| compound | space group | case | measured | theory | remark | result |
|---|---|---|---|---|---|---|
| ordered In₀.₃₇₅Ga₀.₆₂₅Sb₀.₆₂₅As₀.₃₇₅ | Pmm2 | biaxial ε∥ = +0.5%, (100) plane | - | PET-MAD-S 1.6 (machine-learned potential) | - | V/N 29 A^3/atom |
| Y2AuPt3 | P4mm | - | - | HSE | - | frequency of the lowest Γ-point optical mode (negative values denote imaginary frequencies) 33.88 cm-1 |
| Cu₅Zn₂Al | I4/mmm | - | - | MACE-MPA-0 (machine-learned potential) | - | frequency of the lowest Γ-point optical mode (negative values denote imaginary frequencies) 116.2 cm-1 |
| ordered Ga₀.₆₂₅Al₀.₃₇₅Se₀.₈₇₅S₀.₁₂₅ | P3m1 | +3% shear, axes [112̄0] and [0001] | - | r²SCAN+D3(BJ) | - | mean nearest-neighbor separation 2.433 Å; shortest Ga–X distance (X in the first shell) 2.373 Å; longest Ga–X distance (X = first-shell neighbor) 2.481 Å |
| RuAu₃Al₄ | P4/mmm | - | - | HSE | - | frequency of the lowest Γ-point optical mode (negative values denote imaginary frequencies) -40.72 cm-1 |
| MgO₂ | Pa3̄ | - | density 3.3 g/cm³; MgO2 (Pa-3): a = 4.839 Å (nanostructure, powder XRD matched to a JCPDF card) | HSE | - | unit-cell parameter a 4.831 Å; D_calc 3.316 g/cm3; mean nearest-neighbor separation 1.672 Å |
| B₈P₆SbAs | Amm2 | uniaxial strain ε = -1.2% along [001] | - | GW (G₀W₀@r²SCAN) | - | computed band gap 1.7 eV |
| Sn2Pb2GeSTe4 | Imm2 | +1% biaxial strain in the (001) plane | - | GGA-PBEsol | doubtful | average electron effective mass 0.19 m0 |
| Cs₃OsS₄ | I4/mmm | - | - | GGA-PBEsol | - | magnetic moment 0.1 μB/atom |
| MnFe₄ | C2/m | - | - | GGA-PBEsol | - | DOS near EF (about ±0.2 eV) 0.957 states/eV per atom; spin polarisation in the vicinity of the Fermi level 42.45 %; max. atomic spin moment ms 2.191 μ_B |
| Ni₃AgInBi | P6̄m2 | - | - | r²SCAN | - | V/N 16 A^3/atom |
| SrAg2S2 | I41/amd | +1.5% uniaxial strain along [100] | - | HSE | - | average electron effective mass 0.28 m0 |
| pyrochlore Lu₂V₂O₇ | - | under 4 GPa | Lu2V2O7 (Fd-3m) at ambient pressure: ordered moment 0.97 μB (powder, for V, 5 K, SQUID saturation moment per V) | TASK | - | DOS near EF (about ±0.4 eV) 0.258 states/eV per atom; spin polarisation in the vicinity of the Fermi level 100 %; max. atomic spin moment ms 1.124 μ_B |
| PtTe | P6₃/mmc | - | - | SCAN | - | DOS near EF (about ±0.2 eV) 0.528 states/eV per atom; average Fermi velocity 7.098 10⁵ m/s |
| Nb₂MoCu | P4/mmm | - | - | PET-OMat-S (machine-learned potential) | - | polycrystalline shear modulus in the Voigt-Reuss-Hill approximation 63.90 GPa; isotropic Young's modulus in the Voigt–Reuss–Hill (VRH) scheme 171.5 GPa; elastic constant C11 285.5 GPa; elastic constant C12 140.1 GPa; elastic constant C13 130.6 GPa; elastic constant C33 254.7 GPa |
| ordered Mg₀.₈Zn₀.₂Se₀.₂Te₀.₈ | R3m | - | - | SevenNet-l3i5 (machine-learned potential) | - | polycrystalline shear modulus in the Voigt-Reuss-Hill approximation 14.75 GPa; isotropic Young's modulus in the Voigt–Reuss–Hill (VRH) scheme 38.93 GPa; elastic constant C11 60.05 GPa; elastic constant C12 26.66 GPa; elastic constant C13 21.71 GPa; elastic constant C33 63.82 GPa |